Calculated properties

trigonal WPtSe2Te2 in P3m1 was studied in optB88-vdW, where its near-Fermi-level density of states (DOS, window half-width ≈ 0.2 eV) equals 0.477 states/eV per atom.
C11b Hf2Cu (-0.8% biaxial strain parallel to (001)) was studied in r2SCAN, where its near-Fermi-level density of states (DOS, window half-width ≈ 0.2 eV) equals 0.457 states/eV per atom, its mean magnitude of the group velocity on the Fermi surface equals 4.079 10⁵ m/s, its ΔE vs. the undeformed cell equals 1.432 meV atom⁻¹ and its avg. in-plane stress (+ = tension) equals -1.451 GPa.
tetragonal PbCdSSe in P4/mmm was studied in PBE, where its near-Fermi-level density of states (DOS, window half-width ≈ 0.2 eV) equals 0.146 states/eV per atom.
tetragonal Sr2RuSnO6 in I4/m (+2.4% uniaxial strain parallel to [100]) was studied in PBE (remark: not the ground state), where its near-Fermi-level density of states (DOS, window half-width ≈ 0.2 eV) equals 0.349 states/eV per atom, its spin polarization ratio near the Fermi energy equals -99.45 %, its largest local spin magnetic moment μ_spin equals 1.419 μ_B, its ΔE vs. the undeformed cell equals 3.043 meV atom⁻¹ and its σ (uniaxial, tension positive) equals 3.648 GPa.
Within PBEsol, rhombohedral Nb3Mo3CoAg in R3 (+1.5% biaxial strain parallel to (0001)) is found to have a near-Fermi-level density of states (DOS, window half-width ≈ 0.2 eV) of 1.153 states/eV per atom, a spin polarization ratio near the Fermi energy of 10.67 % and a largest local spin magnetic moment μ_spin of 1.089 μ_B.
orthorhombic PtAl7 in Cmmm was studied in WC (remark: doubtful: the k-mesh, or the interpolation on it, may be too coarse), where its near-Fermi-level density of states (DOS, window half-width ≈ 0.2 eV) equals 0.357 states/eV per atom.
monoclinic ZrW2TiSi4 in Pm (-0.75% biaxial strain parallel to (001)) was studied in PBE, where its near-Fermi-level density of states (DOS, window half-width ≈ 0.2 eV) equals 0.677 states/eV per atom, its ΔE vs. the undeformed cell equals 1.669 meV atom⁻¹ and its avg. in-plane stress (+ = tension) equals -2.307 GPa.
Within WC, tetragonal CoAl3 in P4/mmm (ε = +2.4% along [100], all other strain components zero) is found to have a near-Fermi-level density of states (DOS, window half-width ≈ 0.2 eV) of 0.487 states/eV per atom and a mean magnitude of the group velocity on the Fermi surface of 5.515 10⁵ m/s.
Fe3Sn in Pm-3m was studied in PBE, where its near-Fermi-level density of states (DOS, window half-width ≈ 0.2 eV) equals 0.791 states/eV per atom, its mean magnitude of the group velocity on the Fermi surface equals 2.979 10⁵ m/s, its spin polarization ratio near the Fermi energy equals -22.12 % and its largest local spin magnetic moment μ_spin equals 2.382 μ_B. Experiment gives Fe3Sn (P63/mmc) an ordered moment of 2.2 μB (for Fe, saturation magnetisation).
Within LAK, V2NbN3 in P-6 is found to have a near-Fermi-level density of states (DOS, window half-width ≈ 0.2 eV) of 0.258 states/eV per atom.
A sheet of CuSnO2 (+0.8% uniaxial strain in its plane, at right angles to a shortest lattice vector) was studied in PBEsol (remark: doubtful), where its near-Fermi-level density of states (DOS, window half-width ≈ 0.2 eV) equals 0.264 states/eV per atom.
A15 Mo3Ga in Pm-3n (+1.5% uniaxial strain along [001]) was studied in LDA, where its near-Fermi-level density of states (DOS, window half-width ≈ 0.2 eV) equals 0.453 states/eV per atom.
Within vdW-DF, ZnSnSSe in Amm2 (at 6 GPa) is found to have a near-Fermi-level density of states (DOS, window half-width ≈ 0.2 eV) of 0.208 states/eV per atom and a mean magnitude of the group velocity on the Fermi surface of 4.129 10⁵ m/s.
Within PW91, trigonal PtCo2Ni in P3m1 (-2.4% uniaxial strain parallel to [1-100]) is found to have a near-Fermi-level density of states (DOS, window half-width ≈ 0.2 eV) of 0.899 states/eV per atom, a mean magnitude of the group velocity on the Fermi surface of 3.524 10⁵ m/s, a spin polarization ratio near the Fermi energy of -62.49 %, a largest local spin magnetic moment μ_spin of 1.791 μ_B, a ΔE vs. the undeformed cell of 7.226 meV atom⁻¹ and a σ (uniaxial, tension positive) of -7.872 GPa.
double perovskite Ba2LiOsO6 (+1.5% biaxial strain parallel to (111)) was studied in PW91, where its near-Fermi-level density of states (DOS, window half-width ≈ 0.2 eV) equals 0.527 states/eV per atom.
Within LDA, TiWZn6 in P4/mmm is found to have a near-Fermi-level density of states (DOS, window half-width ≈ 0.2 eV) of 0.352 states/eV per atom.
cubic Co2RuSi in Fm-3m was studied in PBEsol (remark: doubtful), where its near-Fermi-level density of states (DOS, window half-width ≈ 0.2 eV) equals 1.269 states/eV per atom.
1T-platinum(IV) selenide (+1.6% biaxial strain parallel to (0001)) was studied in LDA, where its near-Fermi-level density of states (DOS, window half-width ≈ 0.2 eV) equals 0.250 states/eV per atom.
Within PBE, a sheet of SnZrS2Te2 (+1.5% biaxial strain in its plane) is found to have a near-Fermi-level density of states (DOS, window half-width ≈ 0.2 eV) of 0.298 states/eV per atom, a ΔE vs. the undeformed cell of 3.959 meV atom⁻¹ and an avg. in-plane σ2D (tension > 0) of 0.950 N/m.
Within PBE, PdAuSn8 in C222 (+1.6% uniaxial strain along [010]) (remark: doubtful) is found to have a near-Fermi-level density of states (DOS, window half-width ≈ 0.2 eV) of 0.428 states/eV per atom.
Within r2SCAN+rVV10, rhombohedral CoNi2Cu in R3m is found to have a near-Fermi-level density of states (DOS, window half-width ≈ 0.2 eV) of 0.911 states/eV per atom, a mean magnitude of the group velocity on the Fermi surface of 3.382 10⁵ m/s, a spin polarization ratio near the Fermi energy of -68.45 % and a largest local spin magnetic moment μ_spin of 1.892 μ_B.
FeAs in P63/mmc was studied in LDA, where its near-Fermi-level density of states (DOS, window half-width ≈ 0.2 eV) equals 0.956 states/eV per atom, its mean magnitude of the group velocity on the Fermi surface equals 3.134 10⁵ m/s, its spin polarization ratio near the Fermi energy equals -35.13 % and its largest local spin magnetic moment μ_spin equals 0.908 μ_B. As measured, FeAs (MnP type) has an ordered moment of 0.5 μB (for Fe, helical magnetic structure).
tetragonal MgPd6Au in P4/mmm (+4.5% biaxial strain parallel to (110)) was studied in PBEsol, where its near-Fermi-level density of states (DOS, window half-width ≈ 0.2 eV) equals 1.039 states/eV per atom, its ΔE vs. the undeformed cell equals 47.61 meV atom⁻¹ and its avg. in-plane stress (+ = tension) equals 10.96 GPa.
hexagonal titanium(IV) sulfide (TiS2) in P63/mmc was studied in GFN1-xTB (tight binding), where its near-Fermi-level density of states (DOS, window half-width ≈ 0.2 eV) equals 0.430 states/eV per atom and its relative energy E_rel (reference: Fd-3m structure) equals 96.34 meV atom⁻¹.